{"compound": "Y2TlGaO6", "space_group": "R3", "method": "PBE0", "calculated bandgap energy [eV]": 3.65}
{"compound": "orthorhombic Al1 As3 Ga2", "space_group": "No. 44", "system": "biaxially strained by +4.5% in the (001) plane", "method": "AM05", "calculated bandgap energy [eV]": 0.29}
{"compound": "orthorhombic Bi1 La4 Sb1", "space_group": "No. 63", "method": "AM05", "calculated bandgap energy [eV]": 0.00}
{"compound": "trigonal Cr1 N6 Nb3 Ti2", "space_group": "No. 156", "system": "uniaxial strain ε = +2% along [11-20]", "method": "DFT-PBEsol", "calculated bandgap energy [eV]": 0.00}
{"compound": "orthorhombic Hf1 O8 Ti2 Zr1", "space_group": "No. 21", "system": "uniaxial strain ε = +2% along [010]", "method": "PBE0", "calculated bandgap energy [eV]": 4.53}
{"compound": "hexagonal gallium(III) phosphide", "space_group": "No. 194", "method": "rev-vdW-DF2", "calculated bandgap energy [eV]": 0.55, "experiment": "GaP (F-43m): band gap 2.26 eV (300 K)"}
{"compound": "orthorhombic Au1 O2 Rb1", "space_group": "No. 63", "system": "biaxially strained by +2.4% in the (001) plane, cell otherwise fixed", "method": "DFT (LDA)", "calculated bandgap energy [eV]": 1.43}
{"compound": "tetragonal Cd1 O2 Sn1", "space_group": "No. 99", "system": "P = 4.5 GPa", "method": "r²SCAN+rVV10", "calculated bandgap energy [eV]": 0.33}